Crystal & Symmetry & Method & Mean atomic volume [Å^3/atom] & measured \\
\hline
tetragonal Li$_{2}$MnOS & #139 & r²SCAN & 12.2 & - \\
monoclinic AgBiS$_{2}$ & #5 & r2SCAN+D4 & 23.1 & AgBiS2 (P-3m1): volume 22.79 Å³/atom (diffraction) \\
hexagonal LaSeF & #194 & HSE & 21.1 & - \\
tetragonal LiTi$_{2}$Ni$_{3}$Sb$_{3}$ & #119 & GGA-PBE & 17.5 & - \\